r2SCAN meta-GGA run on chalcopyrite copper aluminum ditelluride finished: mean atomic volume = 27 A^3/atom
DFT-LDA run on tetragonal BaCuGe₃ in I4mm, no. 107 finished: mean atomic volume = 20 A^3/atom
HISS+SOC run on CuInSn in P42/mmc finished: mean atomic volume = 21 A^3/atom
PBE0+SOC run on tetragonal Cs₂CaH₂F₂ in I4/mmm, no. 139 finished: mean atomic volume = 23 A^3/atom
HSE06 hybrid DFT run on tetragonal HfNb₂Al in P4/mmm, no. 123 finished: mean atomic volume = 18 A^3/atom
optB88-vdW run on B19 TiNi in Pmma finished: mean atomic volume = 13 A^3/atom; vs experimental value: TiNi (P21/m): volume = 13.70 Å³/atom (diffraction)
r2SCAN meta-GGA run on orthorhombic SrPdAu₄ in Amm2, no. 38 finished: mean atomic volume = 21 A^3/atom
HSE06 hybrid DFT run on PtCoO₂ delafossite finished: mean atomic volume = 10 A^3/atom
r²SCAN+SOC run on tetragonal Ag₄Sc in I4/m, no. 87 finished: mean atomic volume = 18 A^3/atom; vs experimental value: volume = 17.58 Å³/atom (diffraction)
vdW-DF3-opt2 run on Ti2Sn in P63/mmc, at 4 GPa finished: mean atomic volume = 17 A^3/atom; vs experimental value: Ti2Sn (P63/mmc) at ambient pressure: volume = 17.81 Å³/atom (diffraction)
r2SCAN meta-GGA run on monoclinic SrNa₂SiSSe₃ in Cm, no. 8 finished: mean atomic volume = 25 A^3/atom
r2SCAN meta-GGA run on tetragonal MoIrZn in P4mm, no. 99 finished: mean atomic volume = 14 A^3/atom
DFT (PBEsol) run on tetragonal Cd₂ZnS₂Te in I-4m2, no. 119 finished: mean atomic volume = 25 A^3/atom
r²SCAN+rVV10 run on trigonal KAgZrF₆ in P312, no. 149, under 20 GPa finished: mean atomic volume = 12 A^3/atom
r2SCAN meta-GGA run on monoclinic KBr₂ in C2/m, no. 12, +4.5% biaxial strain parallel to (100) finished: mean atomic volume = 41 A^3/atom
PET-OMAD-S (machine-learned potential) run on rhombohedral Al₄NP₃ in R3m, no. 160 finished: mean atomic volume = 18 A^3/atom